Calculated properties

DFT (PBEsol) run on Sn2Si4C5Ge in Cm finished: formation enthalpy = 0.4 eV atom⁻¹
DFT-LDA run on rhombohedral Al2As2Ga3P3 (11-20) surface in R3m, thickness t = 7.8 Å finished: EA = 4.5 eV
DFT (PBE) run on tetragonal tantalum phosphide (TaP) in I41md, (110)-oriented surface, thickness t = 5.9 Å finished: WF = 3.8 eV
DFT (PBEsol) run on NiGe, (001) film, about 9 Å thick finished: a-axis lattice constant = 3.435 angstrom, cell length b = 5.325 angstrom, average nearest-neighbour interatomic distance = 2.333 angstrom, separation of the outermost nuclei along the surface normal = 7.487 angstrom
PBE+D3(BJ) run on rhombohedral BiInMnTe4 in R3m, two-dimensional structure, N = 2 layers finished: average nearest-neighbour interatomic distance = 2.909 angstrom, separation of the outermost nuclei along the surface normal = 24.05 angstrom, average layer-to-layer distance = 13.40 angstrom
DFT (PBE) run on orthorhombic ordered Sn0.5Ge0.5O2 in P21212 finished: V/N = 11 A^3/atom
SCAN run on monoclinic Ge6PbSi4Sn in Pm (remark: doubtful: it includes the strain energy of another functional's geometry) finished: formation enthalpy = 0.1 eV atom⁻¹
DFT (PBEsol) run on MnV2O6 in C2/m, neutral O vacancy (site 3 of 3), 27-atom cell finished: computed largest Eg near the Fermi energy = 0.501 eV, computed HOMO-LUMO gap = 0.501 eV; vs observed: undoped MnV2O6 (C2/m): band gap = 1.31 eV (powder, diffuse reflectance)